[r2SCANh] InBr₂ (#52): E_f = -1.0 eV/atom
[r2SCAN+rVV10] ZnGaAsS (#160): orientationally averaged coefficient of linear thermal expansion αL at 300 K from fully quasiharmonic r²SCAN calculations = 7.2 10⁻⁶/K, percentage of the positive CTE contribution offset by negative-Grüneisen modes at 300 K (r2SCAN) = 9 %, adiabatic temperature rise per unit pressure at 300 K from dispersion-corrected r2SCAN = 3.49 K/GPa
[r2SCAN+rVV10] ZnIn₂GeN₄ (#121): a-axis lattice thermal conductivity at 300 K (r2SCAN, phonon BTE) = 41.93 W/m-K, κph(300 K) parallel to b from the Peierls–Boltzmann equation at the r²SCAN level = 41.93 W/m-K, κL along c at 300 K (r2SCAN-BTE) = 40.23 W/m-K, phonon MFP at 50% of cumulative κL at 300 K from the Boltzmann transport equation with r2SCAN = 206.8 nm, isotope-pure κph at T = 300 K, averaged over directions (BTE, r2SCAN) = 42.93 W/m-K, four-phonon contribution to the total scattering rate of heat-carrying phonons at 300 K (BTE, r2SCAN) = 4.4 %
[HSE06+D3] ilmenite-type TlSbO3 (R-3): calculated direct band gap = 3.60 eV, bandgap calculated with spin–orbit coupling (SOC) = 3.27 eV, theoretical density = 7.28 g/cm3, E_compound − E_competing phases = -86 meV/atom
[r2SCAN+rVV10] BeCdGe₂As₄ (#82): E_f = -0.1 eV/atom
[r2SCAN] Mg₂Ge₃O₈(0001) slab (#186) (remark: may be polar): surface energy γ = 1.2 J m-2
[HSE06] ZnScGaO₄ (#160): calculated band gap Eg = 4.2 eV
[r2SCAN] Sc4GeS3 (I4/mmm): elastic shear modulus = 66 GPa, Young's modulus of elasticity = 163 GPa
[r2SCAN] CaPb₂RuO₆(11-1) slab (#14): surface energy γ = 0.7 J m-2
[TASK] Cd₃Se₂S (#9): calculated TASK lowest direct band gap minus fundamental band gap = 0.00 eV
[HSE06, of the electrons alone, at long wavelengths] LuGaO₃ (#185): n_max − n_min = 0.004, real part of the refractive index = 1.931
[r2SCAN+rVV10] In3Te2 (R-3m): plasma frequency along the a axis = 4.90 eV, ωp (E ∥ b) = 4.90 eV, plasma frequency for light polarized along c = 3.53 eV, max. eigenvalue of the ωp tensor = 4.90 eV
[r2SCAN] Hf₂MoIr(311) slab (#225): surface energy γ = 2.4 J m-2
[r2SCAN] Y2Hf2N3 (C2/m): bulk modulus B0 = 166 GPa
[r2SCAN] Zr6IrSb2 (P-62m): V/N = 22 Å³ per atom
[r2SCAN] HfTi₄Bi₄(120) slab (#87): surface energy γ = 0.6 J m-2
[AMSET without the carriers' screening of phonons (r2SCAN's bands fitted to HSE06's, with spin-orbit coupling)] SrCuScTe₃ (#63): fraction of hole scattering due to polar phonons in the pure crystal at 600 K = 99 %, thermoelectric power factor (PF) anisotropy ratio, best/worst axis, with hole doping optimized for the best axis (AMSET, T = 600 K) = 2.3, maximum p-type power factor along the best axis at 600 K from AMSET = 10.6 μW/(cm K²), AMSET electrical conductivity at 600 K for a hole concentration of 10¹⁹ cm⁻³ = 43 S/cm, hole mobility at p = 10¹⁹ cm⁻³ and 600 K (AMSET) = 27 cm²/(V s)
[HSE06] Dy₂GeO₅ (#15) (remark: 4f levels left out): calculated direct band gap = 5.78 eV, bandgap calculated with spin–orbit coupling (SOC) = 5.78 eV
[HSEsol] BaAg₂O₂ (#141): net magnetization = 0.0 μB/atom
[r2SCAN+D4] ScSbSe₃ (#11): lattice thermal conductivity along the most conductive direction at 300 K (dispersion-corrected r2SCAN) = 6.3 W/m-K
[r2SCAN+U+rVV10] YMoO3 (Pnma): four-phonon contribution to the total scattering rate of heat-carrying phonons at 300 K (BTE, r2SCAN+U) = 26.0 %, phonon mean free path at 50% cumulative lattice thermal conductivity at 300 K (BTE, r2SCAN+U) = 2.8 nm
[r2SCAN0] antifluorite Na₂O: calculated direct band gap = 4.65 eV, theoretical density = 2.54 g/cm3, E_compound − E_competing phases = -388 meV/atom [observed: density = 2.36 g/cm³]
[r2SCAN+rVV10, with independent particles] Sb₃Te₂S (#164): Im(ñ) of the film at 193 nm = 1.44, refractive index n of the film at 193 nm = 0.94
[r2SCAN+rVV10] La₅Sn₃ (#193): bulk modulus B0 = 50 GPa
[r2SCAN+rVV10] Dy₂ZnS₄ (#62): E_f = -2.0 eV/atom
[r2SCAN] Ca3(BO3)2 (Pnnm): V/N = 12 Å³ per atom [observed: Ca3(BO3)2 (R-3c): volume = 11.59 Å³/atom (diffraction)]
[r2SCAN] PrPd2Au4 (I4/mmm): elastic shear modulus = 36 GPa, Young's modulus of elasticity = 100 GPa
[a thermal average over PBEsol's bands (fitted to HSE06's, with spin-orbit coupling)] chalcopyrite BeGeAs₂: m*h,cond (HSE06 bands) = 0.359 mₑ
[G0W0@r2SCAN] HfPd2 (I4/mmm), start: r²SCAN: quasiparticle renormalization factor Z at EF from G₀W₀ on top of r²SCAN = 0.73, G0W0 band narrowing at the Fermi level (r2SCAN starting point) = 1 %, G0W0 occupied bandwidth (r2SCAN starting point) = 7.69 eV
[r2SCAN] Ba₂CdGe₃ (#12): increase in Raman shift of the highest-energy Raman-allowed mode under a linear compression of 1% = 8.86 cm-1
[r2SCAN] MnFeGa(103) slab (#62): surface energy γ = 1.7 J m-2
[G0W0@HSE06 with spin-orbit coupling] ordered In₀.₇₅Ga₀.₂₅N (#8), start: HSE06: calculated band gap Eg = 1.3 eV